Ge2Si4Ti3 [C222, no. 21] was studied in rSCAN, where its DOS within ~0.4 eV of E_F equals 0.408 states/eV per atom.
Within LDA, an Ir substitutional (Ir_{Ni}) in Ni (nickel) (1-in-27 replacement) is found to have a DOS within ~0.4 eV of E_F of 1.519 states/eV per atom, a spin polarisation in the vicinity of the Fermi level of -53.29 % and a maximum local spin moment of 0.685 μ_B.
Within SCAN, a neutral Ta vacancy defect (Vac_{Ta}) in Al4TaTi [Amm2, no. 38] (periodic cell with 36 atoms) is found to have a DOS within ~0.4 eV of E_F of 0.400 states/eV per atom.
Within MS2, Si6V2Zr [C222, no. 21] is found to have a DOS within ~0.4 eV of E_F of 0.333 states/eV per atom.
A neutral Pt-on-Se antisite (next to 3 Hf) in HfPtSe4 [P-3m1] (24-atom cell) was studied in rev-vdW-DF2, where its DOS within ~0.4 eV of E_F equals 0.070 states/eV per atom.
Within PBEsol, rock-salt hafnium carbide (remark: doubtful) is found to have a DOS within ~0.4 eV of E_F of 0.142 states/eV per atom.
Within PBEsol, substitutional O on the N site (O_{N}) in N2VW [P-6m2, no. 187] (with 12.5% oxygen) is found to have a DOS within ~0.4 eV of E_F of 0.531 states/eV per atom.
1T-TiSe2 [P-3m1] was studied in TPSS, where its DOS within ~0.4 eV of E_F equals 0.314 states/eV per atom.
ZrTiSi2 [P21/m] (under +1% of biaxial strain in the (100) plane (on the ordered crystal's own axes)) was studied in PBEsol, where its DOS within ~0.4 eV of E_F equals 0.400 states/eV per atom.
Cu substituting for Ni in ScNi2 [Fd-3m] (25% Cu) was studied in rVV10, where its DOS within ~0.4 eV of E_F equals 0.704 states/eV per atom.
Substitutional Cl on the Se site (Cl_{Se}) (next to 3 Nb) in NbS2Se2W [P3m1, no. 156] (with 25% chlorine) was studied in GFN1-xTB (tight binding), where its DOS within ~0.4 eV of E_F equals 0.455 states/eV per atom.
N3Ti2Zr [I4/mmm, no. 139] was studied in PBEsol, where its DOS within ~0.4 eV of E_F equals 0.395 states/eV per atom.
Within PBE+D3(BJ), a neutral Al vacancy defect (Vac_{Al}) in MgCu2-type Al2Ca (periodic cell with 24 atoms) is found to have a DOS within ~0.4 eV of E_F of 0.495 states/eV per atom.
Substitutional Bi on the W site (Bi_{W}) in NbSe4W [P-6m2, no. 187] (1-in-4 replacement) was studied in r2SCAN+D3(BJ), where its DOS within ~0.4 eV of E_F equals 0.492 states/eV per atom.
Within PBEsol, AsGaInN [R3m, no. 160] (remark: doubtful) is found to have a DOS within ~0.4 eV of E_F of 0.086 states/eV per atom.
Substitutional Sc on the Nb site (Sc_{Nb}) (site 2 of 3) in Al2C2HfNb3 [P3m1, no. 156] (1-in-12 replacement) was studied in PBE, where its DOS within ~0.4 eV of E_F equals 0.340 states/eV per atom.
Within PBEsol, a neutral Zn vacancy defect (Vac_{Zn}) in BaMg2Si3Zn2 [P-4m2, no. 115] (periodic cell with 32 atoms) is found to have a DOS within ~0.4 eV of E_F of 0.239 states/eV per atom.
When Li (Im-3m) is measured, the plasma energy is 6.4 eV (by fitting optical data) and the plasma energy is 6.4 eV (Drude fit to optical data). Within PBEsol, Li [R-3m] is found to have a DOS within ~0.4 eV of E_F of 0.484 states/eV per atom, a directionally averaged bare plasma frequency of 6.729 eV, an ω_p (basal plane) of 6.735 eV, a Drude plasma frequency for light polarized along c of 6.717 eV, a ⟨ρλ⟩ (orientational average) of 9.360 10⁻¹⁶ Ω m² and a (ρλ)_ab of 9.356 10⁻¹⁶ Ω m².
AgCoCuRh [P1, no. 1] was studied in r²SCAN, where its DOS within ~0.4 eV of E_F equals 0.592 states/eV per atom, its spin polarisation in the vicinity of the Fermi level equals -42.42 % and its maximum local spin moment equals 2.156 μ_B.
Within PBEsol, N substituting for O (next to 1 Ru) in KLaRuO4 [I4mm] (under +3% of biaxial strain in the (001) plane, 12.5% N) is found to have a DOS within ~0.4 eV of E_F of 0.779 states/eV per atom.
Within PBE, antiperovskite CInTi3 is found to have a DOS within ~0.4 eV of E_F of 0.750 states/eV per atom.
Within WC, a neutral O vacancy defect (Vac_{O}) (next to 1 Mg and 2 Mo) in majindeite (Mg2Mo3O8) (periodic cell with 26 atoms) (remark: doubtful: the average over energy may be far from the value at the Fermi level itself, and can even change the other way) is found to have a DOS within ~0.4 eV of E_F of 0.185 states/eV per atom.
Co7Ge6Ti4 [Im-3m, no. 229] was studied in optB86b-vdW (remark: doubtful), where its DOS within ~0.4 eV of E_F equals 0.645 states/eV per atom.
ClHOTi [Pmm2, no. 25] was studied in LDA, where its DOS within ~0.4 eV of E_F equals 0.541 states/eV per atom, its spin polarisation in the vicinity of the Fermi level equals -3.27 % and its maximum local spin moment equals 0.488 μ_B.